[HISS] ilmenite-type LiNbO3 in R-3, +4.5% shear strain between [1-100] and [11-20]: computed electronic band gap = 6.29 eV [experiment: unstrained LiNbO3 (R3c): band gap 3.76 eV (powder, diffuse reflectance)]
[DFT-r2SCAN] Sr3PdAl3Ge2 in P-62m, on the lattice of Ca3PdAl3Ge2: intrinsic resistivity at 300 K = 44.8 μΩ cm
[DFT-r2SCAN] rhombohedral lanthanum gallate in #167, uniaxial [11̄00] strain of +3.6%: strain energy = 10.99 meV per atom, σ (uniaxial, tension positive) = 8.170 GPa
[DFT-PBEsol] LiBaAs in #129 (remark: without LO-TO splitting): highest phonon wavenumber at q = 0 (without LO–TO splitting) = 367 cm^-1